First-principles data

[HSE06] In2Li2NiPdTi2 (P-4m2): calculated band gap Eg = 0.59 eV
[r²SCAN] CdIn (I41/a): hyperbolic bandwidth = 0.00 eV, chroma C* = 0.0, lightness index L* = 92, a* (redness/greenness) = 0.00, b* (yellowness/blueness) = 0.0, smallest eigenvalue of the plasma frequency tensor = 5.13 eV
[r²SCAN] Cu2Pb4S2Se3 (C2/m): formation enthalpy = -0.51 eV per atom
[r2SCAN+U+rVV10] CoI2O2Sr2 (I4/mmm): atomic volume = 23.1 Å³/atom
[HSE06, on the structure from r2SCAN+U] β-MnO2 (P42/mnm): electronic contribution to the relative permittivity at the HSE06 level = 8.50
[r2SCAN+U] Cu3GaLu2O6 (P63/mcm): formation enthalpy = -2.26 eV per atom
[r²SCAN] CaNi4Pr3 (P-6m2): shear modulus = 16 GPa, modulus of elasticity = 42 GPa
[r²SCAN] Al3CrS6(11-26) slab (R3): surface formation energy = 0.50 J/m^2
[r2SCAN, for the best-conducting or the mean polarisation] Pd6SiSb2 (P-62m) (remark: above a zero of ε1 at 0.70 eV that is too damped to count): lowest plasmon energy for the electric field along the most conductive direction or averaged over directions = 17.91 eV
[the Bethe-Salpeter equation (on r2SCAN's bands)] K2O8RbTbV2 (P-3m1): Eb^BSE (lowest singlet exciton) = 2.316 eV, ΔEST = 364.9 meV, E(first non-dark singlet) − E(S1) = 147 meV, E(first bright exciton) − E(S1) = 147 meV
[phonons at Γ and the response to a field (r2SCAN+rVV10)] ordered Cs0.5Na0.5SnSb (R3m): static relative permittivity supplied to AMSET = 13.4, effective polar phonon energy = 13 meV
[Boltzmann equation in PET-MAD, on a structure that the potential relaxed and DFT didn't] K4Al2O5 (P21/c), temperature: 300: phonon ⟨Γ/ω⟩ at room temperature (MLIP, BTE) = 9.66 %
[r²SCAN] Ni5Si3(3 1 -3) slab (C2/c), spin polarisation off: workfunction = 4.93 eV
[r²SCAN] Sr2AlRhO6 (Fm-3m): second-highest principal plasma energy divided by the highest = 1, integrated solar absorptance A_sol of an optically flat surface = 72 %, luminous transmittance in daylight (200 nm film) = 7 %, −Re(ε)/Im(ε) at a wavelength of 555 nm = 0.00, 555 nm reflectivity = 10 %
[r²SCAN] ThCoGe3 (I4mm): atomic volume = 18.2 Å³/atom
[r²SCAN] Hf4Mo4OsTa3 (P4/mmm): bulk modulus B0 = 189 GPa
[r2SCAN+U] CuLaO3 (Cmme): atomic volume = 14.0 Å³/atom; vs expt.: CuLaO3 (P4/mmm): volume 11.59 Å³/atom (diffraction)
[PBEsol, with HSE06's band energies] A-Nd2O3, carriers: electrons: electron mobility along the highest-mobility axis (full matrix elements) = 33 cm2/V·s, μn in the basal plane of a hexagonal, trigonal or tetragonal structure = 33 cm2/V·s, c-axis electron mobility (tetragonal, trigonal or hexagonal) = 27 cm2/V·s, electron mobility weighted by the density-of-states effective mass to the power 3/2 = 42 cm2/V·s, τm (electrons) = 14 fs, n-type Seebeck coefficient magnitude predicted by that model for 10¹⁸ carriers/cm³ = 460 μV/K
[BSE on r2SCAN] (PH2F2)(BF4) (P1): P K-edge linear dichroism = 1.50 Mb, Bethe-Salpeter exciton binding energy Eb of the first P 1s absorption peak = 6.4 eV
[r2SCANh, of the electrons alone, at long wavelengths] Ba3N2O5Ta2 (Cmc21): birefringence Δn = 0.277, refractive index n = 2.274
[HSE06, on the structure from r2SCAN+U] Ca2O6RhV (P21/c): electronic contribution to the relative permittivity at the HSE06 level = 7.58
[r2SCAN+rVV10] AgCuCdSiTe4 (I-4): calculated band gap Eg = 0.65 eV
[r²SCAN] BC31P4Si28 (P-43m): mass density = 3.27 g cm⁻³, cohesive energy = 6.26 eV per atom, DOS at the Fermi level = 0.077 per eV per atom
[r²SCAN] As2Ge5HgSi2 (I-4m2): formation enthalpy = 0.03 eV per atom
[r2SCAN+rVV10] Cd2AsI (P3m1): shear modulus = 9 GPa, modulus of elasticity = 23 GPa
[Boltzmann equation in PET-MAD, on a structure that the potential relaxed and DFT didn't] Ge4K10S16SeZn4 (R3m), temperature: 300: phonon ⟨Γ/ω⟩ at room temperature (MLIP, BTE) = 14.24 %
[phonons alone in PBEsol, at 300 K] B8MnOs3 (P63/mmc): electron mean free path at room temperature = 10.7 nm
[r²SCAN] Pd3Zn2 (Cmmm): formation enthalpy = -0.50 eV per atom
[G0W0@r2SCAN] PW (P-6m2): G0W0 electron lifetime at 2 eV = 10.8 fs, inelastic mean free path of electrons at 2 eV from one-shot GW = 5.8 nm, inelastic mean free path of electrons at 5 eV from one-shot GW = 1.7 nm, G0W0 hole lifetime at 2 eV = 12.8 fs, inelastic scattering length of holes at 2 eV in the G0W0 approximation = 4.4 nm
[r²SCAN] SrLaC4 (C2/m): width of the transparency window above the lowest plasmon = 0.40 eV, hyperbolic bandwidth = 0.11 eV, chroma C* = 47, lightness index L* = 37, a* (redness/greenness) = 46, b* (yellowness/blueness) = 8
[a learned potential, on a structure that the potential relaxed and DFT didn't] KO6SbTi2 (P-3): MLIP-relaxed volume (no DFT relaxation) = 14.60 Å³/atom, E_f (MLIP energy and geometry, not DFT-relaxed) = -2.643 eV per atom, MLP-predicted formation energy with respect to competing phases for a structure relaxed by the MLP only, without DFT = 46 meV/atom
[HSE06] O7Sm2Zr2 (Fd-3m) (remark: 4f levels left out): calculated minimum vertical gap between the valence and conduction bands = 4.88 eV